HSE06@PBE gives orthorhombic Sn3HfO8 (#65) (-1.5% biaxial strain in the (001) plane) a calculated electronic band gap of 3.5 eV.
LDA predicts that monoclinic InSc4Y2N7 (#8) has a calculated electronic band gap of 0.4 eV.
MS2 gives tetragonal ordered Ba0.5Ca0.5TiO3 (#99) a calculated electronic band gap of 2.0 eV.
HSE predicts that InYbAl2O6 (P-3m1) (at 10 GPa) (remark: 4f levels left out) has a calculated electronic band gap of 4.7 eV.
GGA-PBEsol predicts that monoclinic Fe3Na3GeO8 (#10) has a calculated electronic band gap of 0.0 eV.
rev-vdW-DF2 predicts that orthorhombic CdPb2As2 (#36) (+4.5% shear strain between [100] and [001]) has a calculated electronic band gap of 0.3 eV.
HSE gives rhombohedral ZnPbSSe (#160) a calculated electronic band gap of 0.5 eV.
GW (G₀W₀@PBE) gives rhombohedral GaAsP2Se6 (#146) a calculated electronic band gap of 1.1 eV.
optB86b-vdW gives a nanosheet of ordered W0.5Mo0.5Te2 (+0.5% biaxial strain in its plane) a calculated electronic band gap of 1.1 eV.
GLLB-SC gives tetragonal ordered Zr0.25Ti0.75O2 (#115) (-2.4% biaxial strain in the (110) plane) a calculated electronic band gap of 4.1 eV.
r²SCAN gives TiRu3O8 (Immm) (-0.8% biaxial strain in the (001) plane) a calculated electronic band gap of 0.0 eV.
When LiInSe2 (Pna21) is measured, the band gap is 2.86 eV. LDA gives chalcopyrite LiInSe2 (I-42d) a calculated electronic band gap of 1.5 eV.
PBE0@PBE predicts that Ag2TaNbO6 (R3) has a calculated electronic band gap of 4.7 eV.
Experiment gives unstrained NbAs (I41md) a band gap of 0 eV (a metal, no gap). HSE03 predicts that NbAs (I41md) (-3% biaxial strain in the (100) plane) has a calculated electronic band gap of 0.0 eV.
GGA-PBE predicts that rhombohedral GaBAs2 (#160) has a calculated electronic band gap of 0.1 eV.
When GaInO3 (β-Ga2O3 type, C2/m) is measured, the band gap is 3.3 eV (approximate). mBJ predicts that GaInO3 (R-3) has a calculated electronic band gap of 3.8 eV.
MS2 predicts that hexagonal LuBe2N2Cl (#187) has a calculated electronic band gap of 1.1 eV.
HSE06@PBE predicts that orthorhombic ordered ZnS0.5Se0.25Te0.25 (#25) (-3% biaxial strain in the (010) plane) has a calculated electronic band gap of 2.0 eV.
Experimentally, unstrained SiC (phase not stated) has a band gap of 3.2 eV. GFN1-xTB (tight binding) gives 27R-silicon carbide (-1.2% biaxial strain in the (0001) plane) a calculated electronic band gap of 2.3 eV.
WC gives rhombohedral Li16Sb2N8O (#148) (at 6 GPa) a calculated electronic band gap of 2.6 eV.
PBE0@PBE predicts that rhombohedral ordered Mg2Si0.5Ge0.5 (#166) (+1.6% biaxial strain in the (0001) plane) has a calculated electronic band gap of 1.1 eV.
Measurements on unstrained CoTi (Pm-3m) find a band gap of 0 eV (a metal, no gap). GGA-PBEsol gives cubic CoTi (#221) (-0.75% biaxial strain in the (001) plane) a calculated electronic band gap of 0.0 eV.
LDA predicts that a nanosheet of Bi2Se2Te has a calculated electronic band gap of 1.1 eV.
HSE06@PBE gives trigonal silicon dicarbide (SiC2) (#164) a calculated electronic band gap of 0.9 eV.